Calculated properties

According to SevenNet-l3i5 (machine-learned potential), tetragonal RuIrGeSi [P4mm] (-1% biaxial strain in the (001) plane) has a mean atomic volume of 13.8 Å3/atom. At the SevenNet-0+D3(BJ) (machine-learned potential) level, quartz-type germanium dioxide shows a mean atomic volume of 13.6 Å3/atom. In the lab, GeO2 (P3221) shows a volume of 13.54 Å³/atom (298 K, diffraction).